Computed values

According to GGA-PBE, SmLuO3 [P21/m] has a crystallographic density Dx of 8.84 g/cm³ and a formation energy with respect to competing phases of 74 meV/atom.
According to r²SCAN, NiZn5Ga [C2/m] has an E_form of -0.05 eV/atom.
At the r²SCAN level, tetragonal Lu₂Pt₂Sn [#136] (non-spin-polarized) shows a calculated bandgap energy of 0.00 eV.
According to r²SCAN, cubic UIr [#199] has a crystallographic density Dx of 19.72 g/cm³, a formation energy with respect to competing phases of 86 meV/atom, a cohesion energy of 6.89 eV/atom and a DOS(EF) of 0.77 per eV per atom.
According to GGA-PBE, hexagonal La₅Tl₃I [#193] has a magnetic moment per atom of 0.00 μB per atom.
According to GGA-PBE, monoclinic AgAuF₈ [#12] has a crystallographic density Dx of 4.71 g/cm³, a formation energy with respect to competing phases of 16 meV/atom and a cohesion energy of 2.38 eV/atom.
At the HSEsol level, orthorhombic Cs₂Pt₃S₄ [#69] shows a calculated bandgap energy of 2.62 eV.
According to r²SCAN, tetragonal UAsTe [#139] has a crystallographic density Dx of 9.36 g/cm³, a formation energy with respect to competing phases of -30 meV/atom, a cohesion energy of 4.55 eV/atom and a DOS(EF) of 0.68 per eV per atom. Measurements on UAsTe (I4/mmm) find a density of 9.836 g/cm³ (UGeTe type, X-ray diffraction).
At the r²SCAN level, tetragonal ZrFe₂P₂ [#139] shows a largest local moment of 0.23 μ_B, a saturation magnetisation μ_0M_s of 0.00 T, a magnitude of the spin polarisation of the Fermi-level density of states of 0.0 % and an energy of the lowest non-ferromagnetic order relative to the ferromagnetic state of -0.3 meV per magnetic atom.
At the r²SCAN level, tetragonal RaCuSi₂O₆ [#123] shows an E_form of -2.66 eV/atom.
At the r²SCAN level, YMnAl [Amm2] shows a largest local moment of 3.94 μ_B, a saturation magnetisation μ_0M_s of 0.18 T, a magnitude of the spin polarisation of the Fermi-level density of states of 69 % and an energy of the lowest non-ferromagnetic order relative to the ferromagnetic state of -188 meV per magnetic atom.
According to r2SCAN+rVV10, cubic RhO₂H [#198] has a magnetic moment per atom of 0.00 μB per atom.
At the r²SCAN level, orthorhombic EuRhIr [#74] shows a crystallographic density Dx of 13.52 g/cm³, a formation energy with respect to competing phases of -3 meV/atom, a cohesion energy of 5.47 eV/atom and a DOS(EF) of 1.57 per eV per atom.
At the r2SCAN+rVV10 level, orthorhombic BaTb₂NiO₅ [#71] shows a shear modulus μ of 78 GPa and a Young's modulus of 200 GPa.
At the r2SCAN+rVV10 level, trigonal BaPb₂Cl₆ [#159] shows an E_form of -1.98 eV/atom.
According to r²SCAN, orthorhombic ordered Cs₀.₂₅Rb₀.₂₅Na₀.₅H [#36] has an E_form of -0.23 eV/atom.
At the r2SCAN+U level, monoclinic BaFe₂O₄ [#5] shows a V/N of 16.4 Å^3/atom. Experimentally, BaFe2O4 (Cmc21) has a volume of 15.47 Å³/atom (diffraction).
At the r²SCAN level, rhombohedral AgCmO₂ [#166] shows a V/N of 18.1 Å^3/atom.
According to r²SCAN, tetragonal Ti₂FeGa₈ [#123] has a shear modulus μ of 46.5 GPa and a Young's modulus of 122 GPa.
At the r²SCAN level, tetragonal CaMgRhH₅ [#129] shows a crystallographic density Dx of 3.52 g/cm³ and a cohesion energy of 3.15 eV/atom.
According to r²SCAN, Mn3AuN [Pm-3m] has a bulk elastic modulus of 152 GPa.
At the r2SCAN+rVV10 level, rhombohedral Mn₃TiO₆ [#146] shows an E_form of -2.43 eV/atom.
At the GGA-PBE level, cubic HfMn [#221] shows a largest local moment of 0.99 μ_B, a saturation magnetisation μ_0M_s of 0.28 T, a magnitude of the spin polarisation of the Fermi-level density of states of 78 % and an energy of the lowest non-ferromagnetic order relative to the ferromagnetic state of 24 meV per magnetic atom.
At the r2SCAN+rVV10 level, monoclinic HfSe₂S [#11] shows a V/N of 22.6 Å^3/atom.
At the r2SCAN+U+rVV10 level, Cs2CrTiCl6 [C2/m] (remark: the magnetic order is undecided) shows a largest local moment of 3.41 μ_B, a saturation magnetisation μ_0M_s of 0.00 T and an energy of the lowest non-ferromagnetic order relative to the ferromagnetic state of -97 meV per magnetic atom.
At the r²SCAN level, rhombohedral Pa₂IrAs [#166] shows a V/N of 23.7 Å^3/atom.
At the r2SCAN+D4 level, C6H2O4Cl2 [P21/c] shows a calculated bandgap energy of 1.17 eV.
According to r2SCANh, Li3CuBe2Se4 [I-42m] has a calculated bandgap energy of 2.79 eV.
According to HSE, orthorhombic Lu₂AgNbO₆ [#58] has a magnetic moment per atom of 0.00 μB per atom.
According to GGA-PBEsol, tetragonal TiCu₂ [#139] (remark: the magnetic order is undecided) has a magnetic moment per atom of 0.00 μB per atom.
At the r2SCAN+rVV10 level, tetragonal TlI [#109] shows an E_form of -0.68 eV/atom. Experiment gives TlI (Cmcm) a formation enthalpy of -0.644 eV/atom (298 K).
According to r²SCAN, tetragonal Te₅O₄F₂₂ [#139] has an E_form of -1.95 eV/atom.